Computed values

Calculations on SbAlNAs in P3m1 with PBEsol (remark: doubtful) yield a DOS within ~0.4 eV of E_F of 0.131 states/eV per atom.
Calculations on tetragonal Mg3Sb2As2P2 in P-42m, tetragonal (2 + 2 superlattice) with r²SCAN yield a DOS within ~0.4 eV of E_F of 0.245 states/eV per atom.
With PBE, we obtain for monoclinic BaPd2As2 in C2/m, monoclinic a DOS within ~0.4 eV of E_F of 0.486 states/eV per atom.
Calculations on hexagonal Mg2AuAgZn2 in P-6m2, hexagonal with MS2 yield a DOS within ~0.4 eV of E_F of 0.275 states/eV per atom.
Calculations on rhombohedral PdBr2 (palladium(II) bromide) in R-3m, rhombohedral with vdW-DF-cx (remark: doubtful) yield a DOS within ~0.4 eV of E_F of 1.287 states/eV per atom.
Calculations on face-centered cubic lead with LAK (remark: doubtful) yield a DOS within ~0.4 eV of E_F of 0.542 states/eV per atom.
With PW91, we obtain for hexagonal InMnO3 in P63/mmc, hexagonal (remark: not the ground state) a DOS within ~0.4 eV of E_F of 0.143 states/eV per atom, a spin polarisation in the vicinity of the Fermi level of 45.80 % and a max. atomic spin moment m_s of 3.867 Bohr magnetons. When InMnO3 (P63cm) is measured, the ordered moment is 3.25 μB (for Mn, at 1.5 K, by neutron diffraction, on a powder).
With PBEsol, we obtain for monoclinic In2Al2P2BiSb in Pm, monoclinic (3 + 3 superlattice) a DOS within ~0.4 eV of E_F of 0.187 states/eV per atom.
Calculations on Ti2SSe2Te in Pm with LDA yield a DOS within ~0.4 eV of E_F of 0.632 states/eV per atom.
Calculations on Ti4Al2BiSb in Pmmm (1 + 1 superlattice) with SCAN yield a DOS within ~0.4 eV of E_F of 0.722 states/eV per atom.
Calculations on B2 LiMg in Pm-3m with PBEsol yield a DOS within ~0.4 eV of E_F of 0.409 states/eV per atom, an arithmetic mean of the Voigt and Reuss shear moduli of 17.31 GPa, a Hill Young's modulus E_H of 42.59 GPa, a C11 of 36.80 GPa, a C12 of 21.05 GPa and a C44 of 29.12 GPa.
Calculations on hexagonal MgVAs2 in P63/mmc, hexagonal with PBEsol yield a DOS within ~0.4 eV of E_F of 0.439 states/eV per atom, a spin polarisation in the vicinity of the Fermi level of -15.53 % and a max. atomic spin moment m_s of 0.739 Bohr magnetons.
With PW91, we obtain for hexagonal Ti2PBr in P-6m2, hexagonal a DOS within ~0.4 eV of E_F of 0.533 states/eV per atom.
Calculations on tetragonal Hf2Zn in I4/mmm, tetragonal with LDA yield a DOS within ~0.4 eV of E_F of 0.776 states/eV per atom.
With PBE, we obtain for trigonal HfMoCN in P3m1, trigonal (1 + 1 superlattice) a DOS within ~0.4 eV of E_F of 0.673 states/eV per atom, an arithmetic mean of the Voigt and Reuss shear moduli of 115.5 GPa, a Hill Young's modulus E_H of 299.8 GPa, a Γ-point frequency of the computational cell's topmost phonon branch of 597.2 1/cm, a VRH Poisson's ratio of 0.298 and a longitudinal sound speed in the polycrystalline material of 6.093 km s⁻¹.
Calculations on tetragonal GaNiZn2Sb2 in P-4m2, tetragonal (1 + 1 superlattice) with rSCAN yield a DOS within ~0.4 eV of E_F of 0.360 states/eV per atom.
With r²SCAN, we obtain for monoclinic Ni3Sn2BiSb in Pm, monoclinic (2 + 2 superlattice) a DOS within ~0.4 eV of E_F of 0.409 states/eV per atom.
Calculations on FePtNi2 in P2/m with LAK yield a DOS within ~0.4 eV of E_F of 0.602 states/eV per atom, a spin polarisation in the vicinity of the Fermi level of -58.41 % and a max. atomic spin moment m_s of 3.275 Bohr magnetons.
With LAK, we obtain for ZrTiSi2 in P21/m a DOS within ~0.4 eV of E_F of 0.334 states/eV per atom.
Calculations on monoclinic CoPtAl2 in P21, monoclinic with LAK yield a DOS within ~0.4 eV of E_F of 0.275 states/eV per atom, a spin polarisation in the vicinity of the Fermi level of -28.76 % and a max. atomic spin moment m_s of 1.309 Bohr magnetons.
Calculations on gamma-MoNi3 with LDA (VWN) yield a DOS within ~0.4 eV of E_F of 0.788 states/eV per atom.
With PBEsol, we obtain for monoclinic ZrSnSe2S2 in Pm, monoclinic (1 + 1 superlattice) a DOS within ~0.4 eV of E_F of 0.202 states/eV per atom.
Calculations on Ni3SeS in R3 (1 + 1 superlattice) with PBEsol yield a DOS within ~0.4 eV of E_F of 0.470 states/eV per atom.
With r²SCAN, we obtain for tetragonal CoNiCu2Al4 in P4/mmm, tetragonal (1 + 1 superlattice) a DOS within ~0.4 eV of E_F of 0.251 states/eV per atom, a spin polarisation in the vicinity of the Fermi level of 1.23 % and a max. atomic spin moment m_s of 0.772 Bohr magnetons.